DFT results

PET-OMAD-S (machine-learned potential) gives ordered Sc0.8Al0.2N (space group C2/m, monoclinic) a lowest ω_opt(Γ) (< 0 if imaginary) of 192.8 1/cm.

GGA-PBE predicts that CdZnSn2O6 (space group R3) has a lowest ω_opt(Γ) (< 0 if imaginary) of 97.04 1/cm.

HSE06@PBE predicts that H2Na2OSe (space group Pm, monoclinic) has a theoretical VBM–CBM gap of 3.43 eV.

GGA-PBEsol predicts that yttrium orthoaluminate (space group I4/mcm, tetragonal) (pressurized to 16 GPa) has a cell length a of 5.059 Å, a lattice parameter c of 7.303 Å, a mass density of 5.824 g cm⁻³, a mean nearest-neighbour distance of 1.922 Å and an average distance from the Y site to its 4 nearest neighbors of 2.282 Å. In the lab, YAlO3 (Pnma) at ambient pressure shows a density of 5.37 g/cm³ (298 K, Ce-activated).

GGA-PBEsol predicts that In3O6Ti (space group R3, rhombohedral) has a cell length a of 5.456 Å, a lattice parameter c of 14.28 Å, a mass density of 6.608 g cm⁻³, a mean nearest-neighbour distance of 2.052 Å, a shortest bond length from In to its first coordination sphere of 2.127 Å and a maximum distance from In to its first-shell neighbors of 2.331 Å.

PET-OMat-S (machine-learned potential) gives Co2NiSi2Ti (space group Pmc2_1, orthorhombic) a lowest ω_opt(Γ) (< 0 if imaginary) of 91.97 1/cm.

DFT-LDA gives RuNi (space group Cmmm) an electronic density of states near the Fermi level (within about 0.2 eV) of 1.708 states/eV per atom and an average Fermi velocity of 2.879 10⁵ m/s.

GGA-PBEsol gives a 2D sheet of potassium iodide (fixed TlI cell) (remark: without LO-TO splitting) a highest Γ-point phonon frequency of 118 1/cm.

r²SCAN+D3(BJ) predicts that zinc-blende gallium(III) arsenide (biaxially strained by +1.5% in the (110) plane) has a theoretical Eg^dir of 0.767 eV. In experiments on unstrained GaAs (zincblende, F-43m), the band gap is 1.42 eV (300 K, spectroscopic ellipsometry).

PBE+D3(BJ) gives ordered MoNbS3.5Se0.5 (space group P3m1, trigonal) a mass density of 5.168 g cm⁻³, a mean nearest-neighbour distance of 2.443 Å, a cell length a of 3.237 Å, a lattice parameter c of 24.11 Å and an average distance from the Nb site to its 6 nearest neighbors of 2.478 Å.

GLLB-SC predicts that germanium difluoride (space group P2_12_12_1, orthorhombic) (biaxially strained by -1% in the (100) plane) has a theoretical VBM–CBM gap of 6.34 eV.

vdW-DF-C09 predicts that Sr2HfPbO6 (space group P4/mmm) has an atomic volume of 14.6 Å3/atom.